* β-LiAsSe<sub>2</sub>: r2SCAN meta-GGA volume 22.7 A^3/atom [measured: volume 21.74 Å³/atom (100 K, diffraction)]
* AlLu<sub>3</sub>O<sub>6</sub> (Cm): MACE-MPA-0 (machine-learned potential) volume 13.5 A^3/atom
* SnGeSb<sub>2</sub>Te<sub>5</sub> (Cm): SevenNet-l3i5 (machine-learned potential) volume 33.7 A^3/atom
* SbAsP2 (P1): PBE+D3(BJ) volume 21.3 A^3/atom
* K2H4O2BrCl5 (P1): DFT (PBEsol) volume 24.5 A^3/atom
* SnSi<sub>2</sub>O<sub>6</sub> (C2/c): rigid-ion Morse (force field) volume 12.2 A^3/atom
* rock-salt hafnium nitride (Fm-3m): optB86b-vdW volume 11.5 A^3/atom [measured: volume 11.53 Å³/atom (diffraction)]
* GaIn<sub>3</sub>PSb<sub>3</sub> (Amm2): r2SCAN meta-GGA volume 31.1 A^3/atom
* Mo<sub>3</sub>W (P2/m): DFT (PBEsol) volume 15.5 A^3/atom
* Lu<sub>2</sub>Si<sub>4</sub>TaNbO<sub>16</sub> (P-4m2): DFT (PBE) volume 10.9 A^3/atom
* InCdS<sub>2</sub>Br (C2/m): PET-MAD-S 1.6 (machine-learned potential) volume 24.3 A^3/atom
* Ni<sub>2</sub>Mn<sub>2</sub>Co<sub>2</sub>CuFe (P4mm): PET-OMat-S (machine-learned potential) volume 11.7 A^3/atom
* SnGe (I-4m2): MACE-MPA-0 (machine-learned potential) volume 23.7 A^3/atom
* BeZnSTe (Cm): DFT (PBEsol) volume 20.3 A^3/atom
* LiNa<sub>3</sub>C<sub>2</sub>O<sub>6</sub> (Cm): DFT (PBEsol) volume 11.5 A^3/atom
* In<sub>3</sub>MgAg<sub>8</sub>La<sub>4</sub> (Pm-3m): PET-MAD-S 1.6 (machine-learned potential) volume 23.4 A^3/atom
* Zn<sub>2</sub>CdO<sub>3</sub> (Cm): DFT (PBE) volume 13.8 A^3/atom
* iridium ditelluride (Pa-3): PET-OMat-S (machine-learned potential) volume 23.3 A^3/atom [measured: IrTe2 (C2): volume 23.77 Å³/atom (100 K, diffraction)]
* SnSb<sub>2</sub>Te<sub>4</sub> (R-3m): rev-vdW-DF2 volume 32.6 A^3/atom [measured: volume 31.94 Å³/atom (diffraction)]
* beta-Si3N4 (P63/m): non-SCC DFTB (tight binding) volume 10.5 A^3/atom [measured: volume 10.40 Å³/atom (295 K, diffraction)]
* Zr<sub>3</sub>HfSe<sub>4</sub>S<sub>4</sub> (C2): PET-OMAD-S (machine-learned potential) volume 23.8 A^3/atom
* Al<sub>2</sub>ScGaO<sub>6</sub> (P2<sub>1</sub>/c): r2SCAN meta-GGA volume 9.8 A^3/atom
* Al<sub>2</sub>AsP (P-4m2): r2SCAN+D3(BJ) volume 21.5 A^3/atom
* Sn<sub>2</sub>InPt<sub>3</sub>Lu<sub>3</sub> (Amm2): PET-OMAD-S (machine-learned potential) volume 20.4 A^3/atom